Computed values

At the r2SCAN level, Mg4ZnGa (R-3m) shows a volume of 22.2 Å³/atom.

According to r2SCAN, Ti₄Ge₃Si (P2₁/m) has a volume of 15.6 Å³/atom.

At the r2SCAN level, MgNi₁₄Ir (Amm2) shows a volume of 11.1 Å³/atom.

At the r2SCAN level, edenharterite TlPbAs₃S₆ shows a volume of 25.7 Å³/atom. Experimentally, it has a volume of 24.40 Å³/atom (diffraction).

At the r²SCAN+rVV10 level, LiSnCl3 (R3c) shows a volume of 24.3 Å³/atom.

At the r2SCAN level, Ti₅Mo₄Zn (P4/mmm) shows a volume of 15.7 Å³/atom.

At the r2SCAN level, BaZnSn₄ (Cmcm) shows a volume of 29.8 Å³/atom.

At the r2SCAN level, Ni2GeSe3 (Cc) shows a volume of 20.3 Å³/atom.

According to r2SCAN, Ti3SnC (Cmcm) has a volume of 15.4 Å³/atom.

At the r²SCAN+U+rVV10 level, V₃As₂O₉ (P4bm) shows a volume of 12.2 Å³/atom.

According to r2SCAN, Mg₃Ag₄Al₄ (Immm) has a volume of 18.9 Å³/atom.

At the r2SCAN level, Zr₂Fe₂Al (Immm) shows a volume of 16.8 Å³/atom.

According to r2SCAN, Ti₄C₂SbTe (P6̄m2) has a volume of 15.0 Å³/atom.

At the r2SCAN level, Ti₄Mn₃Ga (P4/mmm) shows a volume of 14.1 Å³/atom.

According to r2SCAN, CaEuPb₂ (P4/mmm) has a volume of 30.4 Å³/atom.

According to r2SCAN, Ag4AuF5 (Immm) has a volume of 15.6 Å³/atom.

At the r2SCAN level, MgTiCu₄In₂ (P4/mmm) shows a volume of 15.3 Å³/atom.

At the r²SCAN+U level, KCeCr₂O₈ (P3̄m1) shows a volume of 18.5 Å³/atom.

At the r2SCAN level, Lu₂CH₂ (P3̄m1) shows a volume of 12.5 Å³/atom.

According to r2SCAN, La2CrN3 (C2/c) has a volume of 15.2 Å³/atom.

At the r2SCAN level, MnCu4Zn5 (P4/mmm) shows a volume of 12.8 Å³/atom.

According to r²SCAN+U, SrLa₃Fe₄O₁₂ (Pm) has a volume of 12.0 Å³/atom.

According to r2SCAN, RbHgBeF₆ (C2) has a volume of 16.2 Å³/atom.

According to r2SCAN, Rb2Sb2OF10 (P21/c) has a volume of 16.8 Å³/atom.